Relaxed structures from a DFT study of Na on W's site in WS2 (P63/mmc)

They can include metastable forms and reference structures, such as a clean host or a free molecule. Learned potentials proposed many of the starting structures, and made any amorphous part.

A periodic cell (NaS36W17, charge -3, net moment 2 μB), relaxed in DD-RSH-CAM:
54
Lattice="9.5115 0 0 4.7557 8.2372 0 0 0 12.4942" pbc="T T T"
S 1.721 0.835 1.528
S 4.773 0.899 1.536
S 7.832 0.864 1.54
S 9.51 3.832 1.523
S 11.09 6.44 1.541
S 3.125 3.635 1.607
S 6.351 3.658 1.592
S 4.757 6.414 1.593
S 7.941 6.421 1.554
W 3.231 1.75 3.121
W 6.292 1.796 3.117
Na 9.535 1.85 3.121
W 4.74 4.565 3.119
W 7.921 4.641 3.118
W 11.057 4.669 3.117
W 6.387 7.283 3.12
W 9.52 7.331 3.119
W 12.636 7.296 3.122
S 3.124 3.637 4.63
S 6.352 3.658 4.642
S 4.757 6.412 4.649
S 1.724 0.834 4.713
S 4.777 0.897 4.702
S 7.833 0.859 4.699
S 9.509 3.831 4.714
S 7.942 6.42 4.684
S 11.09 6.435 4.697
S 3.171 1.829 7.815
S 6.341 1.827 7.814
S 9.512 1.831 7.815
S 4.756 4.577 7.816
S 7.925 4.575 7.816
S 11.095 4.576 7.814
S 6.339 7.322 7.817
S 9.511 7.324 7.816
S 12.68 7.327 7.812
W 1.589 0.918 9.367
W 4.76 0.92 9.369
W 7.93 0.919 9.368
W 3.174 3.664 9.368
W 6.343 3.66 9.368
W 9.515 3.666 9.369
W 4.756 6.411 9.368
W 7.928 6.41 9.368
W 11.102 6.41 9.367
S 3.169 1.828 10.923
S 6.344 1.826 10.925
S 9.512 1.831 10.921
S 4.757 4.575 10.92
S 7.925 4.574 10.918
S 11.096 4.577 10.92
S 6.339 7.323 10.921
S 9.513 7.321 10.92
S 12.68 7.324 10.922

A periodic cell (NaS36W17, charge -1), relaxed in DD-RSH-CAM:
54
Lattice="9.5115 0 0 4.7557 8.2372 0 0 0 12.4942" pbc="T T T"
S 1.754 0.798 1.528
S 9.497 3.878 1.523
S 7.947 6.423 1.528
S 4.782 0.9 1.557
S 7.846 0.869 1.554
S 3.09 3.614 1.613
S 6.339 3.657 1.592
S 4.751 6.401 1.59
S 11.096 6.444 1.557
W 3.21 1.714 3.127
W 6.318 1.796 3.122
Na 9.558 1.865 3.116
W 4.719 4.551 3.124
W 7.886 4.671 3.123
W 11.017 4.671 3.123
W 6.399 7.237 3.122
W 9.516 7.327 3.125
W 12.649 7.315 3.122
S 3.09 3.616 4.636
S 1.753 0.799 4.72
S 4.787 0.899 4.693
S 7.856 0.872 4.682
S 6.34 3.657 4.654
S 9.497 3.87 4.718
S 4.751 6.402 4.656
S 7.946 6.42 4.72
S 11.098 6.442 4.69
S 3.17 1.83 7.819
S 6.341 1.83 7.819
S 9.511 1.831 7.818
S 4.753 4.575 7.819
S 7.924 4.575 7.82
S 11.095 4.576 7.819
S 6.339 7.322 7.821
S 9.511 7.324 7.821
S 12.681 7.324 7.818
W 1.589 0.919 9.371
W 4.76 0.921 9.371
W 7.931 0.92 9.371
W 3.173 3.664 9.37
W 6.344 3.664 9.371
W 9.515 3.666 9.371
W 4.758 6.41 9.37
W 7.929 6.41 9.371
W 11.102 6.41 9.37
S 3.17 1.829 10.923
S 6.341 1.829 10.923
S 9.511 1.831 10.924
S 4.753 4.575 10.922
S 7.924 4.576 10.921
S 11.096 4.577 10.922
S 6.339 7.321 10.922
S 9.512 7.322 10.921
S 12.681 7.322 10.922

A periodic cell (NaS36W17, charge -2, net moment 3 μB), relaxed in DD-RSH-CAM with forces of up to 0.11 eV/Å left:
54
Lattice="9.5115 0 0 4.7557 8.2372 0 0 0 12.4942" pbc="T T T"
S 1.706 0.839 1.524
S 7.823 0.856 1.524
S 9.505 3.813 1.523
S 4.764 0.903 1.556
S 3.149 3.65 1.596
S 6.356 3.656 1.594
S 4.758 6.423 1.595
S 7.942 6.42 1.556
S 11.089 6.425 1.556
W 3.206 1.781 3.12
W 6.304 1.793 3.119
Na 9.519 1.839 3.121
W 4.749 4.571 3.119
W 7.942 4.633 3.119
W 11.071 4.633 3.119
W 6.395 7.307 3.12
W 9.515 7.326 3.119
W 12.631 7.308 3.12
S 3.149 3.65 4.643
S 6.357 3.656 4.644
S 4.758 6.422 4.645
S 1.707 0.837 4.716
S 4.765 0.902 4.683
S 7.822 0.855 4.715
S 9.506 3.813 4.716
S 7.942 6.419 4.683
S 11.089 6.424 4.683
S 3.17 1.829 7.818
S 6.341 1.828 7.817
S 9.511 1.831 7.816
S 4.755 4.577 7.818
S 7.926 4.575 7.817
S 11.096 4.576 7.816
S 6.339 7.323 7.818
S 9.51 7.322 7.82
S 12.682 7.325 7.816
W 1.589 0.919 9.368
W 4.76 0.921 9.369
W 7.931 0.92 9.368
W 3.174 3.664 9.368
W 6.345 3.663 9.367
W 9.515 3.665 9.368
W 4.758 6.411 9.368
W 7.928 6.409 9.368
W 11.102 6.41 9.367
S 3.169 1.829 10.92
S 6.343 1.829 10.92
S 9.511 1.831 10.919
S 4.756 4.575 10.918
S 7.926 4.574 10.917
S 11.096 4.577 10.917
S 6.34 7.323 10.918
S 9.511 7.321 10.916
S 12.681 7.324 10.918
